Simulation summary

Compound, Space group, System, lab value, Method, Remark, Highest-frequency Γ mode without LO–TO splitting [cm-1]
Ga2NP, "P3m1, no. 156", -1.2% uniaxial deformation along [0001], -, r²SCAN, without LO-TO splitting, 590
ordered Ge0.5Si0.5O2, "F-43m, no. 216", -, -, PBEsol, without LO-TO splitting, 1144
CdZnGa4O8, F-43m, -, -, PBEsol, without LO-TO splitting, 737
Sc5AlN6, "P-6m2, no. 187", -, -, PET-OMAD-S (machine-learned potential), without LO-TO splitting, 758
ordered InP0.5As0.25Sb0.25, "Cm, no. 8", -, -, PET-OMAD-S (machine-learned potential), without LO-TO splitting, 311
ordered In0.5Ga0.5AlO3, "Cm, no. 8", -, -, MACE-MPA-0 (machine-learned potential), without LO-TO splitting, 788
AgBr, "Fm-3m, no. 225", -, "highest zone-centre phonon = 85 cm⁻¹ (25 K, far-infrared reflection)", PET-OMat-S (machine-learned potential), without LO-TO splitting, 70
Na3In, "Fm-3m, no. 225", -, -, LDA, without LO-TO splitting, 157